Simulation summary

AgSbS16F6 (space group C2/c), pressurized to 0.5 GPa by HSE06+D3(BJ) → volume 20.5 Å³ per atom [expt.: AgSbS16F6 (C2/c) at ambient pressure: volume 21.92 Å³/atom (diffraction)]
Pd2Se3 (space group R-3) by MS-PBEl → volume 21.1 Å³ per atom
CuZnS2O8 (space group C2/m), +1.5% biaxial strain in the (001) plane by SevenNet-l3i5 (machine-learned potential) → volume 11.9 Å³ per atom
AISe (AgInSe2) (space group R-3m) by mBEEF → volume 22.9 Å³ per atom [expt.: AgInSe2 (I-42d): volume 27.00 Å³/atom (diffraction)]
Br (space group C2/m) by DFT-LDA → volume 29.6 Å³ per atom [expt.: Br (Cmce): volume 32.99 Å³/atom (170 K, diffraction)]
C8H6Br4 (space group P-1), pressurized to 6 GPa by HSE06+D3 → volume 11.6 Å³ per atom [expt.: C8H6Br4 (P-1) at ambient pressure: volume 14.70 Å³/atom (100 K, diffraction)]
Mg4LaGe3 (space group P4/mmm) by vdW-DF-C09 → volume 22.0 Å³ per atom
Nb3Cr (space group Immm) by SevenNet-l3i5 (machine-learned potential) (remark: doubtful: it relaxed to a cell whose proportions differ from the given one's by over 8%) → volume 16.9 Å³ per atom
SiH2Br2 (space group C2/c), at 6 GPa by PET-OMat-S+D3(BJ) (machine-learned potential) → volume 15.9 Å³ per atom
ZrFe2In (space group P4/mmm) by MACE-MPA-0 (machine-learned potential) → volume 16.0 Å³ per atom
VIrRhCo (space group Pmmm) by DFT-LDA → volume 12.2 Å³ per atom
carbon bisulfide (CS2) (space group R-3c), pressurized to 1 GPa by rVV10 → volume 23.0 Å³ per atom